1. W2CoPt (I4/mmm), (100) surface, 5.6 Å film: HSE06 (remark: doubtful) density of states within about 0.2 eV of the Fermi level 0.719 states/eV per atom
2. V<sub>2</sub>GaC MAX phase(10-10) surface, film thickness 12.6 Å: r2SCAN surface energy 3.1 J/m²
3. dilithium peroxide (LiO) (C2/m), Mg dopant on a Li site, 6.25% Mg substitution: HSE06 lattice constant a 5.652 Å, lattice constant b 3.485 Å, lattice constant c 3.955 Å, mean distance from the doped site to its 5 nearest neighbours 2.013 Å, change in volume per atom 3.212 %
4. Sc8CdGa23 (P4/mmm): HSEsol density of states within about 0.4 eV of the Fermi level 0.285 states/eV per atom
5. Al1 Cu1 Rh2(110) surface (Fm-3m), film thickness 10.4 Å: PBEsol surface energy 2.2 J/m²
6. cesium tribromocuprate(II) (CsCuBr<sub>3</sub>) (C222<sub>1</sub>): r²SCAN0 (remark: doubtful: a missing or small moment may come from starting with too little spin, or none) calculated widest gap near the Fermi level 3.792 eV, calculated gap between filled and empty levels 1.122 eV; vs measured: band gap = 1.8 eV (orthorhombic, face-sharing octahedral dimers, powder, 300 K, diffuse reflectance UV-Vis)
7. Mo3 Ru5 (P-6m2): r²SCAN+rVV10 density of states within about 0.4 eV of the Fermi level 0.902 states/eV per atom
8. Bi1 Gd1 O3 (Cm): PBEsol mean distance from O to its 3 nearest neighbours 2.248 Å
9. Sc2BiSbO8 (Cmmm), (010) surface, 3.5 Å film: r2SCAN ionization energy 6.8 eV
10. B1 Co6 Hf2, (111)-oriented film, ca. 9 Å thick, in the ordered crystal's own setting, outermost Co sites occupied by Fe: HSE06 calculated band gap 0.0 eV
11. B2 IrAl, Pb dopant on an Ir site, 1 of 16 replaced: r2SCAN density of states within about 0.4 eV of the Fermi level 0.325 states/eV per atom
12. ditantalum silicide (Ta<sub>2</sub>Si) (I4/mcm), Ti dopant on a Si site, 1 of 8 replaced: HSE06 density of states within about 0.4 eV of the Fermi level 0.509 states/eV per atom
13. Si4 Ta3 (I4/mmm): r2SCAN volume 15 Å³ per atom
14. Al2 Fe3(100) surface (Fdd2), film thickness 8.6 Å: r2SCAN (remark: doubtful: the cells may differ in a second way, such as a distortion that only some of them made, so their differences needn't come from the stated change) work function 4.7 eV
15. Ir1 La1 Pt1 Si2(100) surface (P4/nmm), film thickness 6.3 Å: HSE06 work function 4.0 eV
16. Ga3 In2 P5 (C2): r2SCAN lattice constant a 12.54 Å, lattice constant b 5.636 Å, lattice constant c 8.876 Å, β of the conventional cell 134.7 °
17. YCoSi (P4/nmm): PBEsol volume 17 Å³ per atom
18. Ge1 Ti3 (Cmcm): PBEsol volume 16 Å³ per atom
19. Ca2Ni2GaC (Immm), (100) surface, 8.0 Å film: HSE06 (remark: doubtful: it includes the strain energy of another functional's geometry) surface energy 1.4 J/m²
20. Ag1 Mo1 Pt2(110) surface (P4/mmm), film thickness 3.9 Å: HISS+SOC (remark: doubtful: it includes the strain energy of another functional's geometry) surface energy 2.1 J/m²
21. Li2 N2 Ti1(11-20) surface (P-3m1), film thickness 4.6 Å: HSE06 mean distance to the nearest neighbour 1.963 Å, distance between the film's outermost nuclei 3.657 Å, shortest distance between two atoms 1.934 Å
22. Ba1 Ni1 Pd1 Zn1 (R3m), La dopant on a Ba site, 1 of 8 replaced: r²SCAN+SOC density of states within about 0.4 eV of the Fermi level 0.528 states/eV per atom
23. Ba1 P1 Pd1 (P-6m2), neutral antisite Ba on the Pd sublattice, supercell of 24 atoms: HSE06 (remark: doubtful) density of states within about 0.4 eV of the Fermi level 0.281 states/eV per atom
24. CsRbCd2P2 (P-3m1), (11-20) surface, 4.4 Å film: mBEEF electron affinity 1.1 eV